At the MACE-MPA-0 (machine-learned potential) level, SrNbPO₂ (P4/mmm) shows an E_f of -2.00 eV atom⁻¹.

At the MACE-MPA-0 (machine-learned potential) level, TiWNiSi₃ (Amm2) (remark: doubtful: it relaxed to a cell whose proportions differ from the given one's by over 8%) shows an E_f of -0.35 eV atom⁻¹.

At the WC level, In3Al4AsP6 (R3m) (remark: doubtful: it includes the strain energy of another functional's geometry) shows an E_f of -0.39 eV atom⁻¹.

At the PBEsol+U level, KLaTi₂O₆ (Amm2) (input structure: Amm2 (No. 38)) shows a mean atomic volume of 12.1 Å3/atom.

At the r2SCAN-L level, Ca₃Y₂MoO₉ (P3̄m1) shows a mh* (harmonic average over directions) of 1.564 m_0.

According to DFT (r2SCAN), CaLaGaGe (Amm2) (constrained to the CaLaGaSi lattice) has a DOS near EF (about ±0.2 eV) of 0.397 states/eV per atom, an average Fermi velocity of 3.482 10⁵ m/s, a shear modulus (VRH average) of 37.06 GPa, a Hill-averaged Young's modulus of 92.00 GPa, a ν (Hill average) of 0.241 and a longitudinal sound velocity vl (polycrystalline) of 4.603 km/s.

At the SevenNet-0 (machine-learned potential) level, Ti₅BSn₃ (P6₃/mcm) shows a second-order elastic constant C44 of 50.85 GPa, a ν (Hill average) of 0.320, a longitudinal sound velocity vl (polycrystalline) of 5.236 km/s, a shear sound speed (polycrystalline) of 2.697 km/s and an elastic Debye temperature θD of 347.3 K.

At the DFT (PBEsol) level, Cd₂MnO₃ (P3̄m1) shows an E_f of -1.11 eV atom⁻¹.

At the PBEsol+D3(BJ) level, Ba₂Lu₂O₅ (Ima2) (remark: doubtful) shows a mh* (harmonic average over directions) of 0.848 m_0.

According to DFT-LDA, MoNi₃Cu₄ (P4̄m2) has a DOS near EF (about ±0.2 eV) of 1.148 states/eV per atom, a shear modulus (VRH average) of 60.20 GPa, a Hill-averaged Young's modulus of 165.8 GPa, a second-order elastic constant C11 of 275.5 GPa, a second-order elastic constant C12 of 185.2 GPa and a second-order elastic constant C13 of 209.2 GPa.

At the CAM-B3LYP level, wurtz-stannite MgCu₂SiS₄ ((100) in-plane biaxial strain of +1.5%, no out-of-plane cell relaxation) shows a calculated direct band gap of 5.931 eV. Measurements on unstrained MgCu2SiS4 (Pmn21) find a band gap of 3.2 eV (powder, UV/Vis/NIR diffuse reflectance).

According to MGGAC, VSn₄S₄Se₆ (P3m1) has a magnetic moment per atom of 0.07 μ_B/atom.

At the hybrid DFT (HSE06) level, MnIr2 (C2/m) (remark: not the ground state; doubtful) shows a calculated energy band gap of 0.00 eV.

According to PBEsol+D3, BiNS₂F₆ (Cmmm) (shear strain of +2.25% between the [100] and [010] directions) has a calculated energy band gap of 2.18 eV.

At the hybrid DFT (HSE06) level, RbCN (R3m) shows an E_f of -0.27 eV atom⁻¹. Experimentally, RbCN (Fm-3m) has a formation enthalpy of -117 kJ/mol, or -0.404 eV/atom (298.15 K).

According to PET-OMat-S (machine-learned potential), Ta4Cu (I4/m) has an E_f of 0.11 eV atom⁻¹.